First-principles data

We ran PBEsol on NaBiS2 (R-3m) (on the lattice of AgBiS2) (remark: doubtful) and found that its directional harmonic mean hole mass ⟨1/m_h*⟩⁻¹ is 1.607 m0.
When Ru2Cu7Al3 (I-4m2) (+1% biaxial strain in the (001) plane) is calculated with PBEsol, the net magnetization is 0.03 μB/atom.
When ordered Ge0.5Si0.5O2 (#216) is calculated with SCAN, the calculated minimum vertical band gap is 5.004 eV.
We ran LDA on SrLa2SnO6 (#148) and found that its mean atomic volume is 15.1 A^3/atom.
We ran PET-OMat-S (machine-learned potential) on TaTiCoIn (#99) (remark: without LO-TO splitting) and found that its maximum zone-center phonon frequency (no LO-TO splitting) is 231 cm^-1.
When ordered Mg0.5Cd0.5Zn2Rh4Sn (#139) is calculated with optPBE-vdW, the density of states within about 0.4 eV of the Fermi energy is 0.396 states/eV per atom.
When K2CuCl3 (I4/mmm) is calculated with MACE-MPA-0 (machine-learned potential), the mean atomic volume is 28.3 A^3/atom.
When Hg2Zn5O7 (#119) is calculated with PBEsol (remark: without LO-TO splitting), the maximum zone-center phonon frequency (no LO-TO splitting) is 514 cm^-1.
We ran PET-OMat-S (machine-learned potential) on Mo3PtB4 (#47) and found that its formation energy is -0.37 eV per atom.
We ran r²SCAN on a sheet of ordered InSe0.5S0.5 and found that its calculated band-gap energy is 2.06 eV.
When AgBiTe2 (#123) is calculated with r²SCAN, the mean atomic volume is 29.9 A^3/atom. Experiment gives AgBiTe2 (P-3m1) a volume of 29.89 Å³/atom (diffraction).
We ran HSE06 on Li2MgI4 (#65) and found that its calculated minimum vertical band gap is 4.545 eV.
When Zr4Ti2VBi (#38) is calculated with HSE06, the mean atomic volume is 20.5 A^3/atom.
When Pb2ZrSnO6 (Pmm2) (-1% biaxial strain in the (001) plane) is calculated with GW (G0W0@r2SCAN), the calculated minimum vertical band gap is 3.870 eV.
We ran M08-HX on In4Al2Sb3As3 (#115) and found that its calculated minimum vertical band gap is 2.744 eV and its median optical transition energy is 6.489 eV.
We ran r²SCAN on HfSnW2O10 (#8) (remark: doubtful) and found that its effective mass of electrons is 0.51 m0.